## CuRh(SO4)2 in C2/m
HSE06 results
formation energy: -1.14 eV per atom

## HgGa₄P₄Se in R3m
HSE06+D3 results
formation energy: -0.44 eV per atom

## Au₂S in Pn3̄m
HSEsol results
formation energy: -0.07 eV per atom

## KFeCl₄ in Pnna
r2SCAN+U+rVV10 results
formation energy: -1.49 eV per atom

## Mg16Co15SnGe16 in I-42m
PBEsol results
formation energy: -0.28 eV per atom

## BeGeP₂ in I4̄2d
r2SCAN results
formation energy: -0.34 eV per atom

## marcasite-type RuSb₂ in Pnnm
r2SCAN results
formation energy: -0.29 eV per atom
experimental value: formation enthalpy -50.4 kJ/mol (give or take 0.016, by direct synthesis calorimetry)

## KNb₃O₈ in Cmcm
r2SCAN results
formation energy: -2.85 eV per atom

## Ga₂GeBr₈ in C2/m
rev-vdW-DF2 results
formation energy: -0.73 eV per atom

## Bi₂Ir₂O₇ in Fd3̄m
r2SCAN results
formation energy: -1.12 eV per atom

## LaCuTeS in P2₁/c
r2SCAN results
formation energy: -1.51 eV per atom

## Zr3SiO in Cmcm
r2SCAN results
formation energy: -1.64 eV per atom

## Zn₁₆Ta₇NbN₂₄ in Pm
r2SCANh results
formation energy: -0.70 eV per atom

## BaPtGe in P2₁3
r2SCAN results
formation energy: -1.02 eV per atom

## Y₆GaSe₅ in C2/m
r2SCANh results
formation energy: -1.89 eV per atom

## LaPt₅Si₃ in Cmcm
r2SCAN results
formation energy: -0.97 eV per atom

## Gd₂PdAl₃ in P6₃/mmc
r2SCAN results
formation energy: -0.71 eV per atom

## Rb₂SnI₆ in Fm3̄m
r2SCAN results
formation energy: -1.01 eV per atom

## CaEr₂Te₄ in P2/m
r2SCAN+rVV10 results
formation energy: -1.71 eV per atom

## Sc₁₀As₃Se₃ in P6̄2m
r2SCAN results
formation energy: -1.22 eV per atom

## Th3P4-type U₃Sb₄
r2SCAN+rVV10 results
formation energy: -0.59 eV per atom
experimental value: formation enthalpy -450 kJ/mol (298.15 K, direct reaction calorimetry)

## LiNiN in Pmc2₁
r2SCAN results
formation energy: -0.11 eV per atom

## C in Immm
HSE06+D3 results
formation energy: 0.43 eV per atom
experimental value: C (diamond, Fd-3m): formation enthalpy 1.895 kJ/mol (298 K)

## Ru₁₆AuSi₁₅ in Fm3̄m
r2SCAN results
formation energy: -0.56 eV per atom